InAsO4 (space group P3121) (+1.6% biaxial strain in the (0001) plane) was studied in LDA, where its electron effective mass equals 0.39 m_e.

Within PBEsol, Co6PtMn (space group P4/mmm) is found to have a formation energy of 0.05 eV/atom.

Within optB88-vdW, cubic barium zirconate (+2% biaxial strain parallel to (111), zero out-of-plane strain) is found to have a calculated smallest direct gap of 3.200 eV. As measured, unstrained BaZrO3 (cubic perovskite, Pm-3m) has a smallest direct gap of 4.89 eV (UV-visible transmittance).

Cs2Cu2Cl3Br3 (space group Cm) was studied in PBE (remark: doubtful: it includes the strain energy of another functional's geometry), where its formation energy equals -1.05 eV/atom.

Within PBE, TaMo2 (space group I4/mmm) is found to have a resistivity times mean free path, ρλ (along c) of 10.21 10⁻¹⁶ Ω m².

Within MACE-MPA-0 (machine-learned potential), eta-Hf3N2 (space group R-3m) (+1% uniaxial strain along [0001]) is found to have an energy relative to the unstrained cell of 1.253 meV/atom and a uniaxial stress, positive in tension of 2.843 GPa.

Within PBE, Mn2FeCo3Ni6 (space group Pmm2) (biaxially strained by +0.8% in the (001) plane) is found to have a volume of 11.3 Å³/atom.

Within PBEsol, RuCo2PdSi8 (space group P4/mmm) (remark: doubtful: it includes the strain energy of another functional's geometry) is found to have a formation energy of -0.46 eV/atom.

InGaPSb (space group Cm) was studied in rVV10, where its formation energy equals -0.11 eV/atom.

antifluorite Mg2Ge (space group Fm-3m) was studied in vdW-DF-cx, where its formation energy equals -0.30 eV/atom. As measured, Mg2Ge (Fm-3m) has a formation enthalpy of -114 kJ/mol.

Within PET-MAD-S 1.6+D3(BJ) (machine-learned potential), wurtzite aluminum antimonide (remark: without LO-TO splitting) is found to have a highest zone-center phonon of 332 cm-1. When AlSb (F-43m) is measured, the highest zone-centre phonon is 319 cm⁻¹ (infrared reststrahlen reflectivity).

Ga4Br7 (space group R-3m) (biaxially strained by -0.75% in the (0001) plane) was studied in PBEsol, where its volume equals 30.0 Å³/atom.

Zr2Ta3N5 (space group I4/mmm) was studied in PBEsol, where its density equals 12.02 g/cm³, its mean distance to the nearest neighbour equals 2.192 Å, its lattice constant a equals 3.147 Å, its lattice constant c equals 22.18 Å and its mean distance from the Ta site to its 6 nearest neighbours equals 2.213 Å.

Hg3Se2Te (space group P-3m1) (on the lattice of Pb3Se2Te) was studied in r²SCAN, where its mean distance to the nearest neighbour equals 3.106 Å and its mean distance from the Hg site to its 6 nearest neighbours equals 3.150 Å.

Within GFN1-xTB (tight binding), Mo4S5Se3 (space group Cm) (biaxially strained by -3.6% in the (100) plane) (remark: doubtful: it relaxed to a cell whose proportions differ from the given one's by over 8%) is found to have a hole mass (harmonic mean over directions) of 1.320 m_e, an energy relative to the unstrained cell of 27.76 meV/atom and a mean in-plane stress, positive in tension of -7.035 GPa.

A sheet of ThTe2I2 was studied in r²SCAN, where its electron affinity equals 3.95 eV.

InAl4AsSb4 (space group R3m) was studied in r²SCAN, where its calculated band gap equals 0.15 eV.

Within PBE, Mg2SSe (space group P3m1) is found to have an electron effective mass of 0.23 m_e.

tetragonal PTO (space group P4mm) was studied in PBE (remark: doubtful: it relaxed to a cell whose proportions differ from the given one's by over 8%), where its volume equals 14.1 Å³/atom. When it is measured, the volume is 12.68 Å³/atom (298 K, diffraction).

Within r²SCAN, Ru5NiGe3Si3 (space group Imm2) is found to have a density of states within about 0.4 eV of the Fermi level of 0.401 states/eV per atom.

Within PET-MAD-S 1.6 (machine-learned potential), In2GaAlSb4 (space group R3m) (-1.5% [11-20] uniaxial strain) is found to have a volume of 31.8 Å³/atom.

EuFe4Al8 (space group I4/mmm) was studied in PBE+U, where its largest spin moment on one atom equals 6.680 μB.

Within optB88-vdW, Ta2Nb3N5 (space group C2/m) (P = 8 GPa) is found to have a density of states within about 0.2 eV of the Fermi level of 0.358 states/eV per atom.

Within PBEsol, beta-Si3N4 (space group P63/m) is found to have a formation energy of -1.27 eV/atom. When it is measured, the formation enthalpy is -828 kJ/mol, or -1.226 eV/atom (powder, 298.15 K, fluorine combustion calorimetry).

Within PBEsol, NaFeSn2O6 (space group C2/c) (+1.6% biaxial strain in the (001) plane, other dimensions held) (remark: not the ground state) is found to have a magnetic moment of 0.50 μB/atom.

Mg2CdZnSe4 (space group P4mm) was studied in RPBE+D3+U (remark: doubtful: the gap is so narrow that the bands may be inverted), where its hole mass (harmonic mean over directions) equals 0.404 m_e.

Within PBEsol, Pt3Se4Te2 (space group C2/m) is found to have a calculated band gap of 0.00 eV.

Within SCAN, HfTi2NiSi4 (space group Pm) (-0.75% biaxial strain in the (100) plane) is found to have a density of states within about 0.2 eV of the Fermi level of 0.529 states/eV per atom.

Rb2CdFeF6 (space group P4/mmm) was studied in PBE+U, where its magnetic moment equals 0.00 μB/atom.

NaBaCo2F7 (space group Imma) was studied in PBE+U, where its largest spin moment on one atom equals 2.790 μB.

Mg4SeTe3 (space group P3m1) was studied in vdW-DF-cx, where its volume equals 32.2 Å³/atom.

rutile magnesium fluoride (space group P4_2/mnm) (P = 10 GPa) was studied in PET-MAD-S 1.6 (machine-learned potential), where its volume equals 10.0 Å³/atom. Measurements on MgF2 (P42/mnm) at ambient pressure find a volume of 10.73 Å³/atom (diffraction).